{"formula": "2H-MoTe₂", "xc": "r²SCAN+rVV10", "remark": "without LO-TO splitting", "highest Γ-point phonon frequency [cm-1]": 293, "expt.": "highest zone-centre phonon = 290 cm⁻¹ (micro-Raman)"}